Mo1 S1 Se3 W1 [P3m1] by GFN1-xTB (tight binding) (remark: doubtful: it relaxed to a cell whose proportions differ from the given one's by over 8%) -> hole effective mass (harmonic mean over directions) 0.705 m_0
enargite (Cu$_3$AsS$_4$), +0.8% (001) biaxial strain by PET-MAD-S 1.6 (machine-learned potential) -> mean atomic volume 18.4 Å³/atom [expt.: unstrained Cu3AsS4 (Pmn21): volume = 18.37 Å³/atom (diffraction)]
Co4 Nb1 Ti1 [Pmma], +2.4% (010) biaxial strain by PBEsol (remark: doubtful) -> minimum distance from Nb to its nearest neighbors 2.724 Å
CuHg3S4 [Pmm2], +2% biaxial strain in the (010) plane by PET-OMAD-S (machine-learned potential) -> mean atomic volume 23.2 Å³/atom